First-principles data

* Co<sub>2</sub>BiO<sub>6</sub>(11-20) surface (P-31m), 7.3 Å film: PBEsol magnetic moment per atom 0.3 μ_B/atom
* CdNiF<sub>4</sub>(100) surface (Cmmm), 10.4 Å film: r²SCAN magnetic moment per atom 0.3 μ_B/atom
* Cs2MgCrH6 (P-3m1): PBEsol magnetic moment per atom 0.2 μ_B/atom
* Co<sub>2</sub>Pt<sub>2</sub>Ni<sub>7</sub>(110) surface (C2/m), 9.7 Å film: optPBE-vdW magnetic moment per atom 0.8 μ_B/atom
* IrCo<sub>5</sub>(10-10) surface (P-62m), 3.8 Å film: r²SCAN magnetic moment per atom 1.9 μ_B/atom
* CoNi<sub>3</sub> (R-3m): HSE06 (remark: doubtful: the cell isn't fully relaxed) magnetic moment per atom 1.2 μ_B/atom; vs expt.: Co0.25Ni0.75 (alloy, fcc, Fm-3m): saturation moment per atom = 0.876 μB (298 K)
* Co<sub>2</sub>V<sub>2</sub>O<sub>7</sub>(010) surface (C2/m), 4.2 Å film: PBEsol magnetic moment per atom 0.5 μ_B/atom
* Mo<sub>2</sub>Ru<sub>3</sub>Ni(11-20) surface (P-6m2), 4.1 Å film: r²SCAN magnetic moment per atom 0.1 μ_B/atom
* SrMn<sub>2</sub>F<sub>6</sub>(10-11) surface (P-31m), 3.5 Å film: HISS magnetic moment per atom 1.1 μ_B/atom
* CoPt3 (P4/mmm): LDA magnetic moment per atom 0.7 μ_B/atom; vs expt.: Co0.25Pt0.75 (Pm-3m): saturation moment per atom = 0.7 μB
* Mn2AlSi, (100) film, about 8 Å thick (on the ordered crystal's own axes), with In for the outermost Al: LDA magnetic moment per atom 1.1 μ_B/atom
* VO2 (C2/m): GAM magnetic moment per atom 0.3 μ_B/atom
* EuCdPb(11-20) surface (P6<sub>3</sub>mc), 7.5 Å film: r²SCAN magnetic moment per atom 2.4 μ_B/atom
* Mn<sub>2</sub>Bi<sub>3</sub>, (0001) film, about 9 Å thick, with Ti for the outermost Mn: r²SCAN (remark: doubtful: the result may owe much to the strain of another method's geometry) magnetic moment per atom 0.6 μ_B/atom
* CaLaCo<sub>4</sub>As<sub>4</sub> (P4/mmm): HSE06 magnetic moment per atom 0.4 μ_B/atom
* MnGaGe (I4/mmm), (100) surface, 7.8 Å film: HSE12s magnetic moment per atom 1.4 μ_B/atom
* MnFe<sub>3</sub>PdNi<sub>5</sub> (Pmm2): PBEsol magnetic moment per atom 1.4 μ_B/atom
* Gd<sub>2</sub>ZrO<sub>5</sub>(001) surface (Cmcm), 5.4 Å film: r2SCAN+SOC magnetic moment per atom 1.7 μ_B/atom
* Cu<sub>2</sub>MoCl<sub>6</sub> (R3), sheet, 1 layer: HSE06+D3(BJ) magnetic moment per atom 0.2 μ_B/atom
* Mn<sub>2</sub>FePdNi<sub>2</sub> (P4mm): r2SCAN+rVV10 magnetic moment per atom 2.1 μ_B/atom
* Fe3Co2Pd (P4/mmm): rMS-RPBEl magnetic moment per atom 2.2 μ_B/atom
* Fe<sub>4</sub>Ni<sub>5</sub>, (100) film, about 11 Å thick ({110} on the underlying cubic axes), with Mn for the outermost Fe: HISS magnetic moment per atom 1.9 μ_B/atom
* D019 Fe<sub>3</sub>Ge(10-11) surface, 6.0 Å film: PBEsol magnetic moment per atom 1.6 μ_B/atom
* EuRu<sub>2</sub>As<sub>2</sub> (I4/mmm): HSE06 magnetic moment per atom 1.4 μ_B/atom; vs expt.: saturation moment per atom = 1.352 μB (polycrystal, 2 K, SQUID magnetometry in 10 kOe)